Calculated properties

Q: What does optB88-vdW give for SnPb4Si in P3m1 (at 1.5 GPa)?
A: The electronic DOS in a window of about ±0.4 eV centered on the Fermi energy is 0.255 states/eV per atom.

Q: What does r2SCAN meta-GGA give for Mg₂ZnO₃ in P3̄m1 (-1.6% uniaxial strain along [0001])?
A: The total (electronic + ionic) dielectric constant is 13.0.

Q: What does DFT (PBEsol) give for Ga4NPAs2 in R3m?
A: The volumetric mass density is 5.150 g/cc, the average distance from each atom to its closest neighbor is 2.239 angstrom, the unit cell dimension a is 3.775 angstrom, the c lattice constant is 37.14 angstrom and the average Ga-site bond length (first coordination sphere) is 2.316 angstrom.

Q: What does DFT (PBE) give for GaSbN2 in P3m1 (on the lattice of GaAlN2)?
A: The computed bandgap energy is 0.00 eV.

Q: What does DFT (PBEsol) give for InSc2N3 in P-3m1?
A: The computed direct band gap is 2.070 eV.

Task: estimate the revPBE result for HfZrAs₄ in Pmn2₁ (+1.5% biaxial strain in the (100) plane).
Answer: V/N 20.2 Å^3/atom

Task: estimate the rigid-ion Morse (force field) result for BaCaTi₂O₆ in P4mm (remark: doubtful: it relaxed to a cell whose proportions differ from the given one's by over 8%).
Answer: C44 119.4 GPa, polycrystalline Poisson's ratio ν (Hill average) 0.280, polycrystalline longitudinal sound velocity 7.499 km/s, speed of sound (shear waves, polycrystal) 4.144 km/s and ΘD (elastic) 598.5 K

Q: What does r2SCAN meta-GGA give for Ti₂SiGe in Pmmm?
A: The electronic DOS in a window of about ±0.2 eV centered on the Fermi energy is 0.533 states/eV per atom.

Experimentally, CuMnO2 (P-1) has an ordered moment of 3.05 μB (triclinic, magnetically ordered, powder, for Mn, earlier neutron diffraction).
Task: estimate the DFT (PBE) result for CuMnO2 in P-1.
Answer: highest spin magnetic moment among all atomic sites 3.551 Bohr magnetons

Task: estimate the r2SCAN meta-GGA result for Li₃VF₆ in P2₁/c.
Answer: highest spin magnetic moment among all atomic sites 1.860 Bohr magnetons

Task: estimate the rSCAN result for WC-type MoN in P6̄m2.
Answer: electronic DOS in a window of about ±0.2 eV centered on the Fermi energy 0.531 states/eV per atom and mean magnitude of the group velocity on the Fermi surface 6.455 10⁵ m/s

Task: estimate the PBE+rVV10L result for Cd₂WMoO₈ in P2 (+2.4% uniaxial strain along [001], other dimensions held) (remark: doubtful: the k-points may have missed a band edge, or a crossing of bands).
Answer: me* 1.48 m0

In experiments on unstrained MoP (P-6m2), the highest zone-centre phonon is 409 cm⁻¹ (single crystal, Raman at room temperature).
Q: What does PET-OMat-S (machine-learned potential) give for WC-type MoP (-1.2% biaxial strain in the (0001) plane) (remark: without LO-TO splitting)?
A: The highest Γ-point phonon frequency is 405 cm-1.

In the lab, WN (P-6m2) shows a volume of 10.23 Å³/atom (diffraction).
Q: What does DFT (PBEsol) give for WN in P63/mmc?
A: The V/N is 10.0 Å^3/atom.

Q: What does r2SCAN meta-GGA give for alpha-Sn (-0.5% biaxial strain in the (111) plane)?
A: The electronic DOS in a window of about ±0.2 eV centered on the Fermi energy is 0.018 states/eV per atom.

Q: What does SevenNet-0 (machine-learned potential) give for Ti₄VCrC₄ in C2/m?
A: The bulk modulus is 115 GPa.